Simulation summary

| Crystal | Symmetry | Case | Theory | Remark | Result | observed |
|---|---|---|---|---|---|---|
| AgInTe2 | P-4m2 | - | r2SCANh+SOC | - | computed widest gap near the Fermi level 0.567 eV; computed gap between filled and empty levels 0.567 eV | AgInTe2 (I-42d): band gap = 0.93 eV |
| BeZnSn2As4 | I-42m | neutral Zn-on-Sn antisite, 32-atom cell | SCAN | - | computed widest gap near the Fermi level 0.246 eV; computed gap between filled and empty levels 0.000 eV | - |
| Mg2Cd4Zn2PTe7 | Cm | far pair | vdW-DF2 | - | computed widest gap near the Fermi level 0.837 eV; computed gap between filled and empty levels 0.000 eV | - |
| SiO2 | P6322 | H_O defect (site 1 of 2), 1 of 24 replaced | DFT-PBEsol | - | computed widest gap near the Fermi level 3.317 eV; computed gap between filled and empty levels 0.933 eV | undoped SiO2 (amorphous, fused silica): band gap = 9.0 eV (298 K) |
| HP2-SiS2 | - | Ge_Si defect (site 1 of 3), 1 of 12 replaced | GW (G0W0 from HSE06) | - | computed widest gap near the Fermi level 4.505 eV; computed gap between filled and empty levels 4.505 eV | - |
| Ga4NP3 | P3m1 | neutral P_N defect, supercell of 32 atoms | B1WC | doubtful: the k-mesh, or the interpolation on it, may be too coarse | computed widest gap near the Fermi level 0.362 eV; computed gap between filled and empty levels 0.362 eV | - |
| GaAl3Sb4 | Pm | In_Ga defect, 1 of 4 replaced | DFT-HSE06 | - | computed widest gap near the Fermi level 1.237 eV; computed gap between filled and empty levels 1.237 eV | - |
| Na2TlFeO4 | P2/m | neutral O vacancy (6-fold site), 32-atom cell | DFT (LDA) | - | computed widest gap near the Fermi level 0.349 eV; computed gap between filled and empty levels 0.349 eV | - |
| Ruddlesden-Popper Ba2ZrO4 | I4/mmm | - | DFT-HSE06 | - | computed widest gap near the Fermi level 4.622 eV; computed gap between filled and empty levels 4.622 eV | - |
| HfS3 | P21/m | - | HSE06+D3(BJ) | - | computed widest gap near the Fermi level 1.962 eV; computed gap between filled and empty levels 1.962 eV | optical gap = 2.8 eV (ZrSe3 type, optical absorption) |
| W2MoS5Te | P3m1 | - | r2SCAN+D3(BJ) | - | computed widest gap near the Fermi level 0.380 eV; computed gap between filled and empty levels 0.380 eV | - |
| Ga2Al5N7 | R3m | - | DFT-HSE06 | - | computed widest gap near the Fermi level 4.165 eV; computed gap between filled and empty levels 4.165 eV | - |
| SbSeCl | P63mc | - | DSH | - | computed widest gap near the Fermi level 1.675 eV; computed gap between filled and empty levels 1.675 eV | - |
| Mo2S2SeTe | - | As_S defect (site 2 of 2) in a sheet, dopant: As, 8.33% | DFT-HSE06 | - | computed widest gap near the Fermi level 1.606 eV; computed gap between filled and empty levels 0.000 eV | - |
| Rb2HfClBr5 | I4mm | - | DFT-r2SCAN | - | computed widest gap near the Fermi level 3.601 eV; computed gap between filled and empty levels 3.601 eV | - |
| ScInGa2N4 | C2/m | Si_Ga defect, 1 of 8 replaced | DFT-HSE06 | - | computed widest gap near the Fermi level 2.489 eV; computed gap between filled and empty levels 0.000 eV | - |
| RbSO2H | C2/m | N substituting for O (site 2 of 3), 1 in 16 | SCAN0 | doubtful | computed widest gap near the Fermi level 3.433 eV | - |
| sodalite-type ZnO | - | S_O defect, 1 of 12 replaced | DFT (LDA) | - | computed widest gap near the Fermi level 0.854 eV; computed gap between filled and empty levels 0.854 eV | undoped ZnO (phase not stated): band gap = 3.37 eV (intrinsic ZnO) |
| Mg2NbIr | F-43m | - | DFT-HSE06 | - | computed widest gap near the Fermi level 0.943 eV; computed gap between filled and empty levels 0.943 eV | - |
| Mo4SSe2Te5 | Cm | - | r2SCAN+rVV10 | - | computed widest gap near the Fermi level 0.772 eV; computed gap between filled and empty levels 0.772 eV | - |
| RbMg4Bi3 | P4/mmm | Cs substituting for Rb, 1 in 4 | DFT-HSE06 | - | computed widest gap near the Fermi level 1.048 eV; computed gap between filled and empty levels 1.048 eV | - |
| Ba2BiInSe5 | Cmc21 | - | DFT-r2SCAN | - | computed widest gap near the Fermi level 1.446 eV; computed gap between filled and empty levels 1.446 eV | band gap = 1.4 eV |
| Fe3Al2Si3 | P-1 | - | B3PW91 | - | computed widest gap near the Fermi level 1.319 eV; computed gap between filled and empty levels 1.319 eV | band gap = 0.18 eV (polycrystal, Arrhenius plot of resistivity) |
| CsCl2 | I4/mmm | - | GW (G0W0 from r2SCAN) | - | computed widest gap near the Fermi level 4.946 eV; computed gap between filled and empty levels 4.946 eV | - |